calcium scandium silicide (CaSc2Si2) in No. 99 was studied in DFT-HSE06, where its calculated smallest direct gap equals 1.026 eV.
Within HSEsol, CdZnSe2 in P3m1 (on the lattice of CdZnS2) is found to have a calculated smallest direct gap of 2.065 eV. Experimentally, unstrained CdZnSe2 (alloy, F-43m) has a band gap of 2.1 eV (experimental value quoted from Adachi's 2009 compilation).
Sc2O2Se in I4/mmm was studied in GW (G0W0 from PBE), where its calculated smallest direct gap equals 3.431 eV.
scandium gallium aluminum nitride (ScGaAl2N4) in No. 111 (external pressure of 15 GPa) was studied in GLLB-SC, where its calculated smallest direct gap equals 5.946 eV.
Within HSE06@PBE, GaAl2BN4 in No. 6 (external pressure of 3 GPa) is found to have a calculated smallest direct gap of 4.617 eV.
Within DFT-PBEsol, a 2D sheet of SnGeS2Se2 (+2% uniaxial strain along the shortest lattice vector) is found to have a calculated smallest direct gap of 0.432 eV.
Within DFT (LDA), indium aluminum nitride (In3AlN4) in No. 12 is found to have a calculated smallest direct gap of 1.335 eV.
Within PBE0@PBE, Ge3Si3N8 in No. 6 is found to have a calculated smallest direct gap of 5.379 eV.